At the DFT-HSE06 level, a Sc substitutional on Zn (Sc_Zn) in ilmenite zinc metastannate (sublattice concentration 1/8) shows a computed maximum bandgap in the neighbourhood of the Fermi energy of 3.179 eV and a computed energy separation between the highest filled and lowest empty states of 0.000 eV. Experimentally, undoped ZnSnO3 (R-3) has an optical gap of 3.7 eV (at an unstated temperature, by optical absorption).
According to DFT-HSE06, a Fe substitutional on Al (Fe_Al) in 2H delafossite silver aluminate (sublattice concentration 1/8) has a computed maximum bandgap in the neighbourhood of the Fermi energy of 2.705 eV, a computed energy separation between the highest filled and lowest empty states of 2.705 eV, a total magnetic moment per cell of 5 μB and a largest atomic spin magnetic moment of 4.160 μB. Experimentally, undoped AgAlO2 (orthorhombic β, Pna21) has a band gap of 2.95 eV.
According to TASK, LiRh4GaO8 (F-43m) has a computed maximum bandgap in the neighbourhood of the Fermi energy of 1.424 eV and a computed energy separation between the highest filled and lowest empty states of 1.424 eV.
According to DFT-HSE06, a neutral Sb monovacancy (V_Sb) (next to 4 Al) in GaAl4P2Sb3 (Imm2) (30-atom simulation cell) (remark: doubtful) has a computed maximum bandgap in the neighbourhood of the Fermi energy of 0.460 eV.
At the N12-SX level, Ba4SrTe5 (R-3m) shows a computed maximum bandgap in the neighbourhood of the Fermi energy of 2.369 eV and a computed energy separation between the highest filled and lowest empty states of 2.369 eV.
At the DFT-HSE06 level, a Ge substitutional on As (Ge_As) (site 2 of 2) in Ga3As2Sb (P31m) (sublattice concentration 1/12) shows a computed maximum bandgap in the neighbourhood of the Fermi energy of 0.389 eV and a computed energy separation between the highest filled and lowest empty states of 0.000 eV.
At the HISS+SOC level, Mg2Zn5S7 (R3m) shows a computed maximum bandgap in the neighbourhood of the Fermi energy of 4.007 eV and a computed energy separation between the highest filled and lowest empty states of 4.007 eV.
At the DFT-HSE06 level, Cl substituting for O in Ba2CdPoO6 (Fm-3m) (1 in 24) shows a computed maximum bandgap in the neighbourhood of the Fermi energy of 1.260 eV and a computed energy separation between the highest filled and lowest empty states of 0.000 eV.
According to DD-RSH-CAM, a neutral Sr-on-Ca antisite in SrCaNI (R3m) (28-atom cell) has a computed maximum bandgap in the neighbourhood of the Fermi energy of 3.578 eV and a computed energy separation between the highest filled and lowest empty states of 3.578 eV.
According to AM05, Sc4GaAl3N8 (Cm) has a computed maximum bandgap in the neighbourhood of the Fermi energy of 2.562 eV and a computed energy separation between the highest filled and lowest empty states of 2.562 eV.
At the DD-r2SCANH level, Ti substituting for Al (site 2 of 5) in GaAl5As3Sb3 (Pm) (1 in 20) shows a computed maximum bandgap in the neighbourhood of the Fermi energy of 1.342 eV, a computed energy separation between the highest filled and lowest empty states of 1.342 eV, a total magnetic moment per cell of 1 μB and a largest atomic spin magnetic moment of 0.892 μB.
According to DFT-HSE06, Au substituting for Ti in tetragonal SrTiO3 (I4/mcm) (1 in 8) has a computed maximum bandgap in the neighbourhood of the Fermi energy of 0.893 eV and a computed energy separation between the highest filled and lowest empty states of 0.000 eV. In experiments on undoped SrTiO3 (I4/mcm), the band gap is 3.2 eV (single crystal, 4.2 K, spectroscopic ellipsometry).
At the r2SCAN50 level, a N substitutional on O (N_O) (site 2 of 2) in KH4MnO2Cl3 (P-1) (sublattice concentration 1/8) shows a computed maximum bandgap in the neighbourhood of the Fermi energy of 5.812 eV, a computed energy separation between the highest filled and lowest empty states of 5.812 eV, a total magnetic moment per cell of 19 μB and a largest atomic spin magnetic moment of 4.516 μB.
At the BLYP level, a neutral Se vacancy (site 3 of 3) in HgZn5Se3Te3 (P3m1) (36-atom cell) shows a computed maximum bandgap in the neighbourhood of the Fermi energy of 0.385 eV and a computed energy separation between the highest filled and lowest empty states of 0.385 eV.
At the evGW0@r2SCAN level, a Se substitutional on Ni (Se_Ni) in nickel germanate (Fd-3m) (sublattice concentration 1/8) shows a computed maximum bandgap in the neighbourhood of the Fermi energy of 2.492 eV and a computed energy separation between the highest filled and lowest empty states of 2.492 eV.
According to DFT (LDA), tin sesquiselenide (Cc) has a computed maximum bandgap in the neighbourhood of the Fermi energy of 0.763 eV and a computed energy separation between the highest filled and lowest empty states of 0.763 eV.
At the DSH level, Sr2NbN3 (C2/c) shows a computed maximum bandgap in the neighbourhood of the Fermi energy of 3.990 eV and a computed energy separation between the highest filled and lowest empty states of 3.990 eV.
At the SCAN level, Ga6P2As3Sb (Pm) shows a computed maximum bandgap in the neighbourhood of the Fermi energy of 0.454 eV and a computed energy separation between the highest filled and lowest empty states of 0.454 eV.
According to r2SCAN+D4, HgZn2S3 (P2_1) has a computed maximum bandgap in the neighbourhood of the Fermi energy of 1.272 eV and a computed energy separation between the highest filled and lowest empty states of 1.272 eV.
According to PBE0, a neutral Ti monovacancy (V_Ti) in BaSrTiSe4 (P2_1/m) (28-atom simulation cell) has a computed maximum bandgap in the neighbourhood of the Fermi energy of 2.986 eV and a computed energy separation between the highest filled and lowest empty states of 2.986 eV.
At the DFT-HSE06 level, MgCd4Te5 (R3m) shows a computed maximum bandgap in the neighbourhood of the Fermi energy of 1.729 eV and a computed energy separation between the highest filled and lowest empty states of 1.729 eV.
At the r2SCANh level, an Ir substitutional on In (Ir_In) in chalcopyrite copper indium sulfide (I-42d) (sublattice concentration 1/10) (remark: doubtful: the run may have ended in a false, metastable or unconverged electronic or spin state) shows a computed maximum bandgap in the neighbourhood of the Fermi energy of 0.612 eV and a computed energy separation between the highest filled and lowest empty states of 0.000 eV. Measurements on undoped CuInS2 (chalcopyrite, I-42d) find a band gap of 1.53 eV.
According to r2SCAN+rVV10, MgPdF6 (R-3) has a computed maximum bandgap in the neighbourhood of the Fermi energy of 2.497 eV and a computed energy separation between the highest filled and lowest empty states of 2.497 eV.
According to DFT-HSE06, a Ru substitutional on Cd (Ru_Cd) in cinnabar cadmium telluride (sublattice concentration 1/12) has a computed maximum bandgap in the neighbourhood of the Fermi energy of 0.585 eV, a computed energy separation between the highest filled and lowest empty states of 0.585 eV, a total magnetic moment per cell of 2 μB and a largest atomic spin magnetic moment of 1.641 μB. Experimentally, undoped CdTe (F-43m) has a band gap of 1.44 eV (298 K).